Computed values

PET-OMat-S (machine-learned potential) predicts that antifluorite Li2Te has a volume of 23.0 Å³ per atom. In the lab, it shows a volume of 22.93 Å³/atom (diffraction).

PET-OMat-S (machine-learned potential) gives orthorhombic BAl3P3Sb in Amm2, #38 an elastic Debye temperature of 479.9 K.